| Formula | Symmetry | System | Functional | Remark | Result | experiment |
|---|---|---|---|---|---|---|
| VMo2Si3C6 | P3m1 | - | PET-MAD-S 1.6 (machine-learned potential) | - | energy of formation 0.08 eV per atom | - |
| MnSeTe | - | nanosheet, parallel bilayer, Se-on-Te stacking | mTASK | doubtful | work function 4.61 eV | - |
| AgAuGa2S4 | I-4 | 1 + 1 superlattice | r²SCAN | - | hole mass (harmonic mean over directions) 0.407 m_e | - |
| Sb2S2Te | - | nanosheet, parallel bilayer, S-on-S stacking | PBEsol | - | theoretical band gap 0.91 eV | - |
| CsKCAs2 | Cm | 1 + 1 superlattice | r2SCAN+D3(BJ) | - | mean electronic relative permittivity 4.052; long-wavelength refractive index (mean over directions) 2.013 | - |
| Sc2Ni8ZnAu | P-4m2 | 2 + 2 superlattice | PBEsol | - | theoretical band gap 0.00 eV | - |
| LaAuO2 | P2/c | - | HSE06 | - | lattice constant a 3.920 Å; lattice constant b 8.384 Å; lattice constant c 5.831 Å; density 8.364 g/cm³; mean distance to the nearest neighbour 2.223 Å; β of the conventional cell 130.3 ° | - |
| RbKBa2P2 | P-4m2 | m/n superlattice, m = 1, n = 1 | TASK | - | hole mass (harmonic mean over directions) 1.411 m_e | - |
| PbZnSe2 | - | nanosheet, bilayer, one layer rotated by 180°, Se directly above Se | mBEEF | - | theoretical band gap 0.00 eV | - |
| WRu2In | Fm-3m | - | r2SCAN+rVV10 | - | density of states within about 0.4 eV of the Fermi level 1.173 states/eV per atom | - |
| MoWPt2Pd2 | Pmm2 | m/n superlattice, m = 1, n = 1 | rSCAN | - | density of states within about 0.4 eV of the Fermi level 0.568 states/eV per atom | - |
| Fe2PtPdSiGe | P4mm | m/n superlattice, m = 1, n = 1 | WC | - | net moment 0.60 μB per atom | - |
| Ni2PdPtSi2 | P4mm | m/n superlattice, m = 1, n = 1 | r²SCAN | - | energy of formation -0.66 eV per atom | - |
| Sr4RhAu | P4/mmm | m/n superlattice, m = 1, n = 1 | HSE06 | doubtful: it includes the strain energy of another functional's geometry | energy of formation -0.35 eV per atom | - |
| Ru3AsP | P3m1 | 3 + 3 superlattice | HSE06 | - | volume 14.2 Å³ per atom | - |
| GeSiC | I-4m2 | - | HSE06 | doubtful: it includes the strain energy of another functional's geometry | energy of formation 0.36 eV per atom | - |
| Ba4AgAuO4F2 | C2/m | - | r²SCAN | doubtful | mean electron mass 0.91 electron masses | - |
| Pb2SeS | R-3m | m/n superlattice, m = 2, n = 2 | SevenNet-0 (machine-learned potential) | - | shear modulus (Hill average) 20.81 GPa; Young's modulus (Hill average) 54.14 GPa; Poisson's ratio (Hill average) 0.301; longitudinal speed of sound in a polycrystal 3.094 km/s; transverse speed of sound in a polycrystal 1.651 km/s; elastic Debye temperature 179.6 K | - |
| Zn4S2SeTe | I-4 | - | PBEsol | - | volume 22.0 Å³ per atom | - |
| Cr3Mo3Ge2 | R32 | m/n superlattice, m = 1, n = 1 | LDA | doubtful: it includes the strain energy of another functional's geometry | energy of formation -0.11 eV per atom | - |
| Zr2Pd4ZnGa | P-3m1 | 1 + 1 superlattice | LDA | - | density of states within about 0.4 eV of the Fermi level 0.588 states/eV per atom | - |
| rutile-type CaBr2 | P42/mnm | - | PBEsol | - | volume 32.8 Å³ per atom | CaBr2 (Pnnm): volume = 32.74 Å³/atom (diffraction) |
| Mn4FeCoNi2 | Pmmm | m/n superlattice, m = 1, n = 1 | r²SCAN | - | theoretical band gap 0.00 eV | - |
| Mg2RuIrZn2 | Cm | m/n superlattice, m = 2, n = 2 | PET-OMat-S (machine-learned potential) | - | volume 15.1 Å³ per atom | - |